Crystal & Symmetry & Case & Method & Remark & Result & experimental value \\
\hline
tetragonal AlB4N5 & I-4m2 & +2% strain along [110], no Poisson relaxation & GW (G0W0@r2SCAN) & - & computed smallest direct gap 5.230 eV & - \\
zinc-blende ZnS & F-43m & +0.8% biaxial strain in the (110) plane & SCAN & - & computed smallest direct gap 2.558 eV & unstrained ZnS (sphalerite, F-43m): band gap = 3.6 eV \\
trigonal Rb2LiIrI6 & P-3m1 & under 4 GPa pressure & RS-DDH & - & computed smallest direct gap 2.783 eV & - \\
tetragonal LiMg2AlO4 & I-42m & - & r²SCAN & - & computed smallest direct gap 5.135 eV & - \\
tetragonal Cs2GeCl5Br & I4mm & -0.8% [110] uniaxial strain & PBEsol & - & computed smallest direct gap 1.715 eV & - \\
ilmenite-type CaSnO3 & - & - & LDA & - & computed smallest direct gap 3.399 eV & - \\
trigonal ZnGa2GeO6 & P-3m1 & - & HSE06+D3(BJ) & - & computed smallest direct gap 1.270 eV; hole mass (harmonic mean over directions) 1.458 m_e & - \\
NaICl2 & P63/mmc & - & HSE06 & - & computed smallest direct gap 2.588 eV & - \\
tetragonal PbCdSe2 & P4/nmm & - & HSE06 & - & computed smallest direct gap 1.420 eV; hole mass (harmonic mean over directions) 0.273 m_e & - \\
BaIBr & Pnma & - & HSE06 & - & computed smallest direct gap 4.501 eV & band gap = 5.58 eV (measured exciton peak) \\
rhombohedral ordered Mg0.2Zn0.8Se & R3m & - & HSE06 & - & computed smallest direct gap 2.529 eV; hole mass (harmonic mean over directions) 0.352 m_e & - \\
monoclinic ordered MoS0.5SeTe0.5 & Pm & +2% equibiaxial strain in (001) & HSE06+D3 & - & computed smallest direct gap 1.746 eV; energy relative to the unstrained cell 10.92 meV/atom; mean in-plane stress, positive in tension 4.225 GPa & - \\
Cd2HgS2Te & Imm2 & +3% biaxial strain in the (010) plane & HSE06 & - & computed smallest direct gap 0.902 eV; energy relative to the unstrained cell 13.39 meV/atom; mean in-plane stress, positive in tension 2.481 GPa & - \\
wolframite-type ScTaO4 & P2/c & +1.5% equibiaxial strain in (010), other strain components zero & PBEsol & - & computed smallest direct gap 3.955 eV & - \\
trigonal LaYO3 & P-3m1 & under 5 GPa pressure & GW (G0W0@r2SCAN) & - & computed smallest direct gap 5.473 eV & - \\
hexagonal GaAl2N3 & P63mc & +0.5% equibiaxial strain in (0001) & PBEsol & - & computed smallest direct gap 3.141 eV & GaAl2N3 (alloy, P63mc): band gap = 4.87 eV (film, optical transmittance and reflectance) \\
TeSe2 & C2 & +1.6% uniaxial strain along [010], other dimensions held & r2SCAN+D3(BJ) & - & computed smallest direct gap 0.920 eV & - \\
triclinic ordered PbHg2Se1.5S1.5 & P1 & - & optB88-vdW & - & computed smallest direct gap 1.275 eV & - \\
cubic KBH4 & F-43m & - & HSE06 & - & computed smallest direct gap 7.750 eV & - \\
triclinic SeTe2 & P1 & -1% equibiaxial strain in (001) & optB88-vdW & - & computed smallest direct gap 0.590 eV & - \\
ZrGeO4 & Cmmm & +1.5% biaxial strain in the (001) plane & SG4 & - & computed smallest direct gap 1.339 eV & - \\
β-Si3N4 & P63/m & at 6 GPa & DD-RSH-CAM & - & computed smallest direct gap 7.337 eV & Si3N4 (c (cubic), Fd-3m) at ambient pressure: band gap = 4.8 eV \\
rhombohedral HfSi3C4 & R3m & - & r²SCAN & - & computed smallest direct gap 1.694 eV & - \\
rhombohedral ordered K0.5Na0.5PbBr3 & R3 & - & optB88-vdW & - & computed smallest direct gap 2.801 eV & - \\
trigonal InGaBP3 & P3m1 & -3% [0001] uniaxial strain & AM05 & doubtful: the gap is so narrow that the bands may be crossed or inverted & computed smallest direct gap 0.130 eV & - \\
monoclinic Rb4H4TeSSe2 & Cm & using the Cs4H4TeSSe2 cell parameters & HSE12s & - & computed smallest direct gap 3.342 eV & - \\
orthorhombic ordered TiPtGe0.75Si0.25 & Pmm2 & - & LC-ωPBE & - & computed smallest direct gap 5.868 eV & - \\
Al4SiC4 & P63mc & +2.25% uniaxial strain along [11-20], other dimensions held & r²SCAN & - & computed smallest direct gap 2.123 eV & unstrained Al4SiC4 (hexagonal wurtzite-type Al4SiC4, P63mc): smallest direct gap = 3.2 eV (phase modulated spectroscopic ellipsometry) \\
trigonal ordered Mg0.25Zn0.75Se0.5Te0.5 & P3m1 & using the CdZn3Se2Te2 cell parameters & M06-SX & - & computed smallest direct gap 1.486 eV & - \\
tetragonal MgGeP2 & I-42d & - & HSE06 & - & computed smallest direct gap 2.127 eV & MgGeP2 (sphalerite, F-43m): band gap = 2.0 eV \\
triclinic PdPtSn2S8 & P-1 & +1.2% equibiaxial strain in (100) & rev-vdW-DF2 & - & computed smallest direct gap 0.851 eV & - \\
BaTiO3 & Amm2 & +1.5% shear strain between [001] and [010] & HSE06 & - & computed smallest direct gap 4.147 eV & unstrained BaTiO3 (tetragonal, P4mm): smallest direct gap = 3.13 eV (single crystal, 298 K, from k^2 extrapolation, optical absorption edge) \\